Computed values

## Y7TaSi8O28 (space group P1)
r2SCAN results
remark: the magnetic order is undecided
largest site-resolved magnetic moment: 0.86 μ_B
magnetization: 0.04 T
energy change from FM to the most stable non-FM ordering: 0.0 meV per magnetic atom

## Ce3Pt3Sb4 (space group I-43d), H_i center
r²SCAN+rVV10, against HSE06's band edges results
distance of the deepest charge transition level from the closer band edge: 0.23 eV
donor energy level below the bottom of the conduction band: 0.57 eV
H⁺ interstitial formation energy at the valence band edge: 0.78 eV

## pyrochlore Nd2Zr2O7
r²SCAN+rVV10 results
mass density: 6.35 g/cm³
formation energy with respect to competing phases: -28 meV atom⁻¹
experiment: density 6.34 g/cm³

## Rb2Te5 (space group C2/m)
HSE06+D3 results
computed Eg: 0.67 eV

## PrO(NO3) (space group Pcca)
r²SCAN+D4 results
atomic volume: 12.6 Å^3/atom

## ZrSnO4 (space group Cmmm)
an optimally tuned hybrid with spin-orbit coupling results
computed Eg: 4.65 eV

## Cu2ZnSiTe2S2 (-111) surface (space group P1)
HSE06, as a correction to r²SCAN+rVV10 results
remark: from the mean of two faces 1.0 eV apart; a learned potential puts a cut that couldn't be used 0.13 J/m² lower
IP (HSE06, most stable facet): 6.19 eV
HSE06 electron affinity: 3.93 eV

## Na2ZrO3 (space group C2/c)
r2SCAN results
E_f: -2.76 eV/atom

## Sc4PtTe (space group P21/m), neutral V_Pt center
r2SCAN results
total magnetic moment difference (cell with one vacancy minus perfect cell): 0.26 μ_B

## ZnGa2GeN4 (space group I-42m)
r²SCAN+rVV10 results
computed Eg: 2.10 eV
experiment: ZnGa2GeN4 (alloy, P63mc): band gap 3.02 eV

## Zr5CrSb2 (space group I4/mcm)
PBEsol results
E_f: -0.52 eV/atom

## BaCaCu (space group Cmcm)
r²SCAN+rVV10 results
remark: the magnetic order is undecided
largest site-resolved magnetic moment: 0.01 μ_B
magnetization: 0.01 T
magnitude of the spin polarisation P at the Fermi energy: 8 %

## Li2Mn2Si2O7 (space group Ama2)
r²SCAN+U results
G-modulus: 51 GPa
elastic modulus: 132 GPa

## Nb3Al (space group Cmcm)
r2SCAN results
E_f: -0.23 eV/atom
experiment: Nb3Al (Pm-3n): formation enthalpy -77 kJ/mol (powder, 298 K, Knudsen effusion vapour pressure)

## LaPt2Al3 (space group P6/mmm)
r2SCAN results
computed Eg: 0.00 eV

## La2Pt3Sn5 (space group Cmc21)
r2SCAN results
G-modulus: 44 GPa
elastic modulus: 116 GPa

## MnPt7Ge2 (space group I4/mmm)
r2SCAN results
E_f: -0.46 eV/atom

## Th2Zr3Ge4 (space group P21/c)
r2SCAN results
E_f: -0.94 eV/atom

## In4SnSe8 (space group R3m)
derived from HSE06, and from the study of doping limits (r²SCAN+rVV10, against HSE06's band edges) results
Fermi energy range ΔEF between the two doping limits: 0.55 eV

## Nb2Se9 (space group P-1)
r²SCAN+rVV10 results
mass density: 5.21 g/cm³
formation energy with respect to competing phases: -6 meV atom⁻¹
cohesive energy (E_coh): 4.03 eV/atom

## V4Mo3Al (space group P4/mmm)
r2SCAN results
bulk modulus: 213 GPa

## Pd4Ag4Au (301) surface (space group I4/mmm)
r2SCAN results
energy of hydrogen adsorption with the regularized-restored SCAN (r²SCAN) functional: -0.63 eV
energy of sulfur adsorption with the regularized-restored SCAN (r²SCAN) functional: -1.576 eV
r2SCAN adsorption energy of H relative to that of S: 0.95 eV

## Fe2MnSi (space group Fm-3m), (110) surface
r2SCAN results
surface formation energy: 2.29 J m⁻²

## Nb5Ge (space group Cmmm), (110) surface
r2SCAN results
surface formation energy: 2.19 J m⁻²